First-principles data

ZnSe (zinc selenide), +2.4% isotropic strain within the (001) plane / PET-MAD-S 1.6 (machine-learned potential) / volume per atom 23 Å^3/atom [experiment: unstrained ZnSe (F-43m): volume 22.55 Å³/atom (diffraction)]
Au3Se2 (P-421m) / LAK (remark: doubtful: it includes the strain energy of another functional's geometry) / formation energy 0.2 eV atom⁻¹